DFT results

GAM run on Mg2PSb3 (Cmc21) finished: calculated smallest direct gap = 0.365 eV
HSE06 run on BaHfPb₂O₆ (P4mm) finished: calculated smallest direct gap = 2.672 eV
N12 run on Cu₂ZnGa₂S₅ (Cm), -1.2% equibiaxial strain in (010) finished: calculated smallest direct gap = 0.807 eV
HSE06+D3 run on PdO2F2 (P-1), at 0.5 GPa finished: calculated smallest direct gap = 2.363 eV
LDA run on C12H14N4O2 (P21/c), at 1.5 GPa finished: calculated smallest direct gap = 3.108 eV
evGW0@PBEsol run on C8H8N2O2 (C2/c), at 4.5 GPa finished: calculated smallest direct gap = 4.371 eV
r2SCAN+D3(BJ) run on HRhS₂ (Pmn2₁), +0.8% equibiaxial strain in (010) finished: calculated smallest direct gap = 0.661 eV
HSE06 run on Bi₂GeO₅ (Cmc2₁), +1% equibiaxial strain in (100) finished: calculated smallest direct gap = 3.760 eV [measured: Bi2GeO5 (orthorhombic, Cmc21): optical gap 3.35 eV (powder, nanostructure, from absorption edge near 370 nm, nanosheet microflowers, UV-vis diffuse reflectance)]
HSE03 run on KLiWO₄ (I4̄) finished: calculated smallest direct gap = 6.158 eV
evGW0@PBEsol run on antipolar orthorhombic ZrO₂, (001) plane strained biaxially by +1.6%, remaining dimensions unchanged finished: calculated smallest direct gap = 5.539 eV [measured: unstrained ZrO2 (monoclinic, P21/c): smallest direct gap 5.3 eV (electron energy loss spectroscopy)]
PBEsol run on Mg₅HgS₄Se₂ (P3m1) finished: calculated smallest direct gap = 1.206 eV
HSE06 run on CsScH₂P₂O₈ (P2₁/c), uniaxial strain ∥ [100]: +1.5% finished: calculated smallest direct gap = 7.087 eV
HSE06 run on Sc2Sb2STe5, sheet finished: calculated smallest direct gap = 1.623 eV
r2SCAN0 run on baddeleyite-type TaNO, shear strain of +2.25% between the [001] and [010] directions finished: calculated smallest direct gap = 4.375 eV [measured: unstrained TaNO (P21/c): smallest direct gap 2.67 eV (powder, optical)]
B1WC run on CCl₂F₂ (Fdd2), at a pressure of 1 GPa finished: calculated smallest direct gap = 7.411 eV
mBJ run on Pb₂ScBiO₆ (R3̄) finished: calculated smallest direct gap = 2.156 eV
LDA run on Mg₂Sc₂O₅ (P6₃/mmc) finished: calculated smallest direct gap = 3.409 eV
PBEsol run on Pb2LaNbO6 (C2/m) finished: calculated smallest direct gap = 1.922 eV
HSE06+D3 run on AsS2 (C2/m) finished: calculated smallest direct gap = 2.258 eV, hole mass (harmonic mean over directions) = 0.391 m_e
PBEsol run on Ba₂SrMgS₄ (P2/m) finished: calculated smallest direct gap = 1.984 eV
HSE06+D3 run on WCl₃Br (C2/m), at a pressure of 2 GPa finished: calculated smallest direct gap = 1.296 eV
r2SCAN+rVV10 run on Al₃Ga₃Sb₄As₂ (P3m1) (remark: doubtful: the gap is so narrow that the bands may be crossed or inverted) finished: calculated smallest direct gap = 0.062 eV
r2SCAN run on AsSbSeTe2, sheet finished: calculated smallest direct gap = 0.736 eV
r2SCAN run on Zn7HgSe7Te (P3m1), on the lattice of Cd7HgSe7Te finished: calculated smallest direct gap = 0.220 eV